DFT results

When cesium lithium indium chloride (Cs₂LiInCl₆) [No. 225] is calculated with hybrid DFT (HSE06), the volume per atom is 28 Å3/atom. In the lab, Cs2LiInCl6 (R-3m) shows a volume of 28.02 Å³/atom (diffraction).
We ran DFT (LDA) on dicobalt nitride [No. 60] (remark: doubtful: it includes the strain energy of another functional's geometry) and found that its structural energy difference relative to the Pnnm form is -1.54 meV/atom.
We ran DFT (r2SCAN) on intermetallic MgLa₃Ru [No. 221] (biaxial ε∥ = +1%, (001) plane) and found that its ρ is 5.256 g/cc, its average nearest-neighbor distance is 2.998 Å, its distance from magnesium to the closest atom in its first coordination shell is 3.916 Å, its longest center-to-vertex distance in the Mg coordination polyhedron is 3.949 Å and its out-of-plane strain ε⊥ for the (001) orientation is -0.704 %.
When potassium copper titanium selenide (K₂Cu₂TiSe₄) [No. 21] is calculated with DFT (r2SCAN), the median photon energy of the optical transitions is 4.931 eV.
When Ru6In5P [Immm] is calculated with hybrid DFT (HSE06) (remark: doubtful: it includes the strain energy of another functional's geometry), the enthalpy of formation is -0.1 eV per atom.
When Tl₃WO₃F₃ [No. 146] (at 8 GPa) is calculated with DFT (r2SCAN), the directionally averaged hole effective mass (harmonic mean) is 1.626 m0.
We ran r2SCAN+D3(BJ) on Al₅N₂As₂Sb [No. 160] and found that its N(E) within ~0.2 eV of EF is 0.106 states/eV per atom.
We ran HSE12 on Fe4Pt4Ni [I4/mmm] (at 16 GPa) and found that its theoretical electronic band gap is 0.0 eV.
We ran DFT-PBEsol on neodymium zirconate [No. 12] (lattice fixed to that of Gd₂Zr₂O₇) and found that its magnetization M is 0.5 μB/atom.
When ordered Na₀.₅Li₀.₅RuS₃ [No. 5] is calculated with DFT-PBEsol, the volume per atom is 18 Å3/atom.
We ran vdW-DF3-opt1 on intermetallic Ti₂Nb₃Ru₅ [No. 123] and found that its volume per atom is 15 Å3/atom.
When Pd₃TeS₃Se₂ [No. 156] is calculated with MVS, the N(E) within ~0.2 eV of EF is 0.403 states/eV per atom.
We ran HISS on iron palladium aluminum boride (Fe₂PdAl₂B₂) [No. 65] (-2.4% biaxial (001) strain at constant perpendicular cell length) and found that its theoretical electronic band gap is 0.0 eV.
We ran optB88-vdW on CoNi3 [I4/mmm] (on the lattice of PtNi3) and found that its N(E) within ~0.2 eV of EF is 1.598 states/eV per atom, its spin polarization around the Fermi energy is -79.51 % and its maximum site-projected spin moment is 1.776 μB. When unstrained CoNi3 (alloy, Fm-3m) is measured, the ordered moment is 1.9 μB (for Co, neutron diffuse scattering).
When silver cadmium bismuth oxide (Ag₃Cd₂BiO₆) [No. 12] is calculated with hybrid DFT (HSE06) (remark: doubtful), the theoretical electronic band gap is 0.8 eV.
When tin ditelluride [No. 205] (initially orthorhombic Pbca) is calculated with r2SCAN+rVV10 (remark: doubtful), the N(E) within ~0.4 eV of EF is 0.543 states/eV per atom.
We ran DFT-PBEsol on Pb3ZrTiSnO9 [Cm] (-1% biaxial strain in the (010) plane) and found that its theoretical Eg^dir is 2.842 eV.
We ran HSE06+D3 on RhTeCl [No. 12] ([001], [010] shear strain component = +3.6%) (remark: doubtful) and found that its electron effective mass is 0.45 m0.
We ran TM on palladium platinum germanide (PdPt₃Ge₈) [No. 221] (remark: doubtful) and found that its R at 589 nm is 60.50 %, its 589 nm refractive index is 2.700 and its k (589 nm) is 3.695.
When intermetallic Ti₂ZnGa [No. 123] is calculated with DFT (r2SCAN), the theoretical electronic band gap is 0.0 eV.
We ran DFT (r2SCAN) on HfTaGe [I4/mmm] and found that its N(E) within ~0.2 eV of EF is 0.392 states/eV per atom.
When USbSe [No. 129] is calculated with MACE-MPA-0 (machine-learned potential), the compression modulus is 67 GPa.
When ordered AuAlSe₀.₅Te₁.₅ [No. 5] is calculated with DFT (r2SCAN), the directionally averaged hole effective mass (harmonic mean) is 0.193 m0.
We ran DFT (r2SCAN) on palladium phosphide (Pd₅P) [No. 67] and found that its volume per atom is 15 Å3/atom.
When ordered SrSi₀.₂₅Ge₀.₇₅ [No. 8] is calculated with DFT (LDA) (remark: doubtful: it includes the strain energy of another functional's geometry), the enthalpy of formation is -0.6 eV per atom.
We ran DFT-PBEsol on MnCu₂TeO₆ [No. 146] and found that its enthalpy of formation is -0.9 eV per atom.
When ordered Sr₀.₅Ca₀.₅F₂ [No. 63] is calculated with DFT-PBEsol, the volume per atom is 18 Å3/atom.
When Hf5S6Te4 [P3m1] (+2.25% biaxial strain in the (0001) plane) is calculated with rev-vdW-DF2, the N(E) within ~0.4 eV of EF is 0.264 states/eV per atom, the strain energy Es is 8.631 meV/atom and the half-trace of the in-plane stress tensor (compression negative) is 2.547 GPa.
We ran hybrid DFT (HSE06) on silver zinc aluminum telluride (Ag₂ZnAlTe₄) [No. 39] (remark: doubtful: it includes the strain energy of another functional's geometry) and found that its enthalpy of formation is -0.4 eV per atom.
We ran r2SCAN+D3(BJ) on ZrS2I2 [P-1] (+1.5% biaxial strain in the (001) plane) and found that its volume per atom is 32 Å3/atom.
When intermetallic CoNi [No. 129] is calculated with DFT-PBEsol, the N(E) within ~0.2 eV of EF is 1.141 states/eV per atom, the mean Fermi speed is 2.921 10⁵ m/s, the spin polarization around the Fermi energy is -71.63 % and the maximum site-projected spin moment is 1.646 μB. In experiments on CoNi (Fm-3m), the ordered moment is 1.8 μB (for Co, neutron diffraction).
We ran SCAN on CrNiAl2 [P4/mmm] and found that its N(E) within ~0.2 eV of EF is 0.411 states/eV per atom, its mean Fermi speed is 4.633 10⁵ m/s, its spin polarization around the Fermi energy is -25.03 % and its maximum site-projected spin moment is 2.530 μB.